Computed values

compound, space group, system, functional, remark, result, experiment
c-Hf3N4, -, -, DFT (PBEsol), -, lowest optical phonon at the zone centre (negative if imaginary) 102.7 cm⁻¹; birefringence (extraordinary less ordinary index) 0.000, -
InTaO4, "Cmmm, #65", +1% biaxial strain parallel to (100), DFT (PBE), -, "energy relative to the unstrained cell 2.800 meV/atom; mean in-plane stress, positive in tension 3.771 GPa", -
CdGa2O4 spinel, -, -, DFT (PBEsol), without LO-TO splitting, top optical phonon 693 cm⁻¹, -
ordered Ge0.125Si0.875, "Amm2, #38", -, GFN1-xTB (tight binding), -, volume 22.3 Å³ per atom, -
VMnNiGe, "F-43m, #216", at 16 gigapascals, DFT (PBE), -, density of states within about 0.2 eV of the Fermi level 0.784 states/eV per atom; mean Fermi velocity 1.592 10⁵ m/s; spin polarisation near the Fermi level 20.15 %; largest spin moment on one atom 0.585 μB, -
NiGe, Pm-3m, -, DFT (PBEsol), -, elastic constant C44 16.72 GPa, -
rhombohedral Sb, -, -, r2SCAN meta-GGA, -, volume 31.5 Å³ per atom, "volume 29.96 Å³/atom (4 K, diffraction)"
ordered Ga0.5Al0.5N, "P3m1, #156", -, PET-OMAD-S (machine-learned potential), without LO-TO splitting, top optical phonon 692 cm⁻¹, -
W6PtAg, "Pm-3, #200", -, LAK, -, density of states within about 0.2 eV of the Fermi level 0.795 states/eV per atom, -
PbSrTi2O6, "Fm-3m, #225", uniaxial [001] strain of +1%, PET-MAD-S 1.6+D3(BJ) (machine-learned potential), -, volume 12.0 Å³ per atom, -
Na2LiAg2F5, "Imm2, #44", at 3 gigapascals, HSE06@PBE, -, calculated band gap 2.66 eV, -
ordered In0.5Al0.5BN2, "P3m1, #156", lattice fixed to that of GaAlB2N4, DFT-LDA, -, density of states within about 0.2 eV of the Fermi level 0.060 states/eV per atom, -
CaPt2Cd, "Fm-3m, #225", -, r2SCAN meta-GGA, doubtful: the cell is unstable against strain in DFT, elastic constant C11 66.15 GPa; elastic constant C12 128.8 GPa; elastic constant C44 54.48 GPa, -
MoTeSe, -, 2D sheet, DFT-LDA, -, ionization potential 5.32 eV, -
TiTaRuAl, "P4mm, #99", -, PET-OMat-S (machine-learned potential), -, energy of formation -0.33 eV per atom, -
tausonite (SrTiO3), -, uniaxial [110] strain of +1%, DFT (PBEsol), -, mean electron mass 0.54 electron masses, "SrTiO3 (Pm-3m): electron mass 1.8 mₑ (roughly, a density-of-states mass, at light doping, below 9 K, from the electronic specific heat, on Nb-doped single crystals)"
ordered AlAs0.5Sb0.5, "Pmn21, #31", "uniaxial ε_[010] = -4.5%, ε_⊥ = 0", HSE06 hybrid DFT, -, calculated smallest direct gap 1.430 eV, -
W2MoO9, "Cmmm, #65", "ε_biax = +2% in the (001) plane, all other strains zero", DFT (PBEsol), doubtful: the gap is so narrow that the bands may be inverted, mean electron mass 0.23 electron masses, -
WSTe, "P-6m2, #187", "ε_biax = +2.4% in the (0001) plane, all other strains zero", PET-MAD-S 1.6+D3(BJ) (machine-learned potential), -, lowest optical phonon at the zone centre (negative if imaginary) 18.15 cm⁻¹, -
Ho6Co2Sn, "Immm, #71", -, DFT (PBE), -, lattice constant a 9.351 Å; lattice constant b 9.606 Å; lattice constant c 9.889 Å, -
In5N2P3, "Imm2, #44", uniaxial [100] strain of -0.75%, DFT (PBEsol), -, longest distance from P to its first shell of neighbours 2.552 Å; mean transverse strain 0.214 %, -
V2HfSi, "Fm-3m, #225", uniaxial [001] strain of +3%, DFT (PBEsol), doubtful, density 8.876 g/cm³; mean distance to the nearest neighbour 2.657 Å; shortest distance from V to its first shell of neighbours 2.657 Å; longest distance from V to its first shell of neighbours 2.657 Å; mean transverse strain -1.309 %, -
ordered Sn0.5Ge2.5N4, "R-3m, #166", -0.8% biaxial strain parallel to (11-20), r2SCAN meta-GGA, -, lattice constant a 5.872 Å; lattice constant c 14.48 Å; density 6.802 g/cm³; mean distance to the nearest neighbour 1.932 Å; shortest distance from Ge to its first shell of neighbours 1.878 Å; longest distance from Ge to its first shell of neighbours 2.033 Å, -
ordered W0.5Mo0.5S2, "P-3m1, #164", -, DFT-LDA, doubtful: it includes the strain energy of another functional's geometry, energy of formation -1.15 eV per atom, -
ScGa3C, "Pm-3m, #221", -, DFT (PBE), doubtful, density of states within about 0.2 eV of the Fermi level 0.637 states/eV per atom, -
Ni3Au3Sn2, "Pm, #6", -0.5% biaxial strain parallel to (001), DFT (PBEsol), "doubtful: the average over energy may be far from the value at the Fermi level itself, and can even change the other way", density of states within about 0.2 eV of the Fermi level 0.512 states/eV per atom, -
Al2Pd3, Fmmm, -, DFT (PBE), doubtful: it relaxed to a cell whose proportions differ from the given one's by over 8%, density of states within about 0.4 eV of the Fermi level 0.343 states/eV per atom, -
ordered Na0.5Li0.5Ta0.5Nb0.5O3, "R3, #146", "uniaxial ε_[1-100] = +1%, ε_⊥ = 0", DFT (PBE), -, calculated smallest direct gap 3.190 eV, -
InGa2As2Sb, "Imm2, #44", "ε_biax = +2% in the (001) plane, all other strains zero", r2SCAN meta-GGA, -, "energy relative to the unstrained cell 8.376 meV/atom; mean in-plane stress, positive in tension 2.426 GPa", -
VWCO, "P3m1, #156", -, DFT (PBE), -, energy of formation -0.52 eV per atom, -
InGaAlP3, "P3m1, #156", -, PET-MAD-S 1.6 (machine-learned potential), -, lowest optical phonon at the zone centre (negative if imaginary) 40.28 cm⁻¹, -
LiNbNCl, "P-6m2, #187", +2.4% biaxial strain parallel to (0001), optB86b-vdW, -, density of states within about 0.2 eV of the Fermi level 0.557 states/eV per atom, -